Simulation summary

With PET-MAD-S 1.6+D3(BJ) (machine-learned potential), we obtain for cubic strontium stannate (ε = +2% along [001], all other strain components zero) an E_strain of 5.119 meV atom⁻¹ and a uniaxial stress (tension positive) of 5.962 GPa.

With PET-MAD-S 1.6 (machine-learned potential), we obtain for YInN2 (yttrium indium nitride) (R-3m, no. 166) a min. optical phonon freq. at Γ (imag. as negative) of 118.2 cm-1.

With r2SCAN, we obtain for In2AlAs3 (indium aluminum arsenide) (P3m1, no. 156) an a of 4.215 Å, a unit-cell edge length c of 10.34 Å, a crystal density of 5.023 g/cm³ and an average nearest-neighbour interatomic distance of 2.544 Å.

Calculations on ScIn2AlO6 (scandium indium aluminum oxide) (R3, no. 146) (-1% [0001] uniaxial strain) with PBEsol yield an a of 5.277 Å, a unit-cell edge length c of 13.82 Å, a crystal density of 5.942 g/cm³, an average nearest-neighbour interatomic distance of 1.981 Å, a smallest first-neighbour distance of scandium of 2.038 Å and a distance from scandium to the furthest atom in its first coordination sphere of 2.182 Å.

Calculations on niobium oxide arsenate (NbAsO5) (P4/nmm, no. 129) (ε = +2% along [110], all other strain components zero) with PBE yield an average electron effective mass of 0.49 m₀.

Calculations on InScO3 (P3m1) with SevenNet-l3i5 (machine-learned potential) yield a compression modulus of 121 GPa.

With r2SCAN, we obtain for HfGe3 (hafnium germanide) (I4/mmm, no. 139) an E_f of -0.10 eV/atom.

With PBEsol, we obtain for fcc rhodium metal a mean density of states in a window of roughly ±0.2 eV centred on E_F of 1.272 states/eV per atom, a mean carrier speed at the Fermi energy of 6.198 10⁵ m/s, a G_Hill of 175.0 GPa, a VRH Young's modulus of 438.9 GPa, a single-crystal elastic constant C11 of 471.1 GPa and a single-crystal elastic constant C12 of 209.9 GPa. Measurements on it find a shear modulus of 147 GPa (fcc), a Young's modulus of 379 GPa (fcc, 293 K), a C11 of 412.6 GPa (single crystal, 300 K) and a C12 of 194 GPa (fcc, 300 K).